When trimagnesium diantimonide (No. 164) (+0.5% (11-20) biaxial strain) is calculated with PBEsol, the E_strain is 0.315 meV/atom and the ⟨σ_∥⟩ (tension positive) is 0.392 GPa.
When YCuS2O8 (No. 38) is calculated with MACE-MPA-0 (machine-learned potential) (remark: doubtful: it relaxed to a cell whose proportions differ from the given one's by over 8%), the volume is 15.0 Å^3/atom.
When In2Al3P2As3 (No. 160) (-1.5% (11-20) biaxial strain) is calculated with PBEsol, the computed direct band gap is 0.917 eV.
When ScGaO3 (No. 148) is calculated with PBE, the crystallographic density D_x is 4.923 g/cm^3, the mean nearest-neighbour distance is 1.989 Å, the unit cell dimension a is 5.213 Å, the c is 13.99 Å and the ⟨d_NN⟩ (Sc site, 6-fold coordination) is 2.135 Å.
We ran PBEsol on YSc4GaN6 (Cmmm) (-1.6% biaxial strain in the (010) plane) (remark: doubtful: the gap is so narrow that the bands may be crossed or inverted) and found that its computed direct band gap is 0.169 eV.
When ordered FeS0.5Se0.5 (No. 187) (at 4 GPa) is calculated with r2SCAN+SOC, the volume is 12.9 Å^3/atom.
We ran PET-MAD-S 1.6 (machine-learned potential) on Zn4TeO7 (F-43m) and found that its Hill-averaged shear modulus G_H is 33.49 GPa, its modulus of elasticity (Hill average) is 93.02 GPa, its C11 is 159.5 GPa, its C12 is 129.6 GPa, its C44 is 56.97 GPa and its VRH Poisson's ratio is 0.389.
We ran PBEsol on CdAg2Sn (No. 225) and found that its crystallographic density D_x is 9.460 g/cm^3, its mean nearest-neighbour distance is 2.942 Å, its unit cell dimension a is 6.795 Å and its ⟨d_NN⟩ (Cd site, 8-fold coordination) is 2.942 Å.
We ran RPBE on Li2SbBiO6 (No. 146) (remark: doubtful: it includes the strain energy of another functional's geometry) and found that its formation energy from the elements is -1.19 eV per atom.
When a sheet of WSeTe is calculated with HSE06, the computed direct band gap is 1.839 eV.
When BaEu3F4Cl4 (No. 99) is calculated with PBE+U, the magnetization M is 1.75 μB/atom.
We ran PBEsol on Fe2Pt3Ni3 (No. 99) (-1% (001) biaxial strain) and found that its mean density of states in a window of roughly ±0.2 eV centred on E_F is 0.907 states/eV per atom, its spin polarisation near the Fermi level is -56.78 %, its maximum spin magnetic moment on a single atom is 3.011 μB, its E_strain is 2.478 meV/atom and its ⟨σ_∥⟩ (tension positive) is -3.155 GPa.
We ran PBEsol on Hf2Ti2VN5 (No. 139) (+2% (001) biaxial strain) and found that its unit cell dimension a is 3.125 Å, its c is 21.38 Å, its crystallographic density D_x is 9.125 g/cm^3, its mean nearest-neighbour distance is 2.071 Å, its minimum first-shell coordination distance d_min of Ti is 1.976 Å and its longest center-to-vertex distance in the Ti coordination polyhedron is 2.241 Å.
When MnFeCoPd (Amm2) is calculated with PBE, the volume is 13.3 Å^3/atom.
We ran PBEsol on PbAs2O6 (P-31m) (at 7.5 GPa) and found that its computed E_gap is 2.29 eV.
When tin monoarsenide (No. 225) (with the lattice vectors of SnP) is calculated with PET-MAD-S 1.6 (machine-learned potential), the longitudinal acoustic velocity (polycrystalline average) is 4.637 km s⁻¹, the transverse sound velocity v_t of the polycrystalline aggregate is 2.253 km s⁻¹ and the Debye characteristic temperature from elastic data is 271.6 K. Experimentally, unstrained SnAs (Fm-3m) has a Debye temperature of 235 K (calorimetric).
When titanium(IV) oxide (No. 152) is calculated with PBE, the formation energy from the elements is -3.02 eV per atom. In experiments on TiO2 (phase not stated), the formation enthalpy is -944 kJ/mol (298 K).
When IrNi3Ge2Si2 (No. 6) is calculated with RPBE (remark: doubtful: it includes the strain energy of another functional's geometry), the formation energy from the elements is -0.38 eV per atom.
When YScTa2O8 (P2) (+1% uniaxial strain along [010]) is calculated with PBEsol, the E_strain is 0.290 meV/atom and the tension-positive uniaxial stress is 0.977 GPa.
When GeHf3O8 (No. 47) is calculated with PW91, the computed direct band gap is 1.219 eV.
We ran MACE-MPA-0 (machine-learned potential) on lutetium orthotantalate (No. 5) and found that its Hill-averaged shear modulus G_H is 59.90 GPa, its modulus of elasticity (Hill average) is 157.5 GPa, its largest normal-mode wavenumber at the simulation cell's Brillouin-zone center is 809.6 1/cm, its energy per atom referenced to the P2/c atomic arrangement is 61.15 meV/atom, its VRH Poisson's ratio is 0.315 and its longitudinal acoustic velocity (polycrystalline average) is 4.931 km s⁻¹.
We ran GLLB-SC on MgCdSTe (R3m) (+1% biaxial strain in the (11-20) plane, other dimensions held) and found that its computed E_gap is 1.93 eV.
When fluorite-type tin(IV) oxide (No. 225) is calculated with vdW-DF-cx (remark: without LO-TO splitting), the highest-frequency Γ mode without LO–TO splitting is 518 1/cm. In the lab, SnO2 (rutile, P42/mnm) shows a highest zone-centre phonon of 776 cm⁻¹ (single crystal, B2g, Raman).
We ran MACE-MPA-0 (machine-learned potential) on TiSiC2 (No. 115) and found that its formation energy from the elements is 0.00 eV per atom.